PbS [Cmcm, No. 63] by LDA => volume 24.0 Å³ per atom [measured: PbS (Fm-3m): volume = 26.06 Å³/atom (250 K, diffraction)]
Hf3Mo3CN5 [P3m1, No. 156] by WC => N(E) within ~0.4 eV of EF 0.498 states/eV per atom
GeBiSbTe4 [I-4m2, No. 119] by SCAN (remark: doubtful: it includes the strain energy of another functional's geometry) => formation energy from the elements 0.00 eV/atom
Na3Cl2F [I4/mmm, No. 139] by PBEsol => volume 19.2 Å³ per atom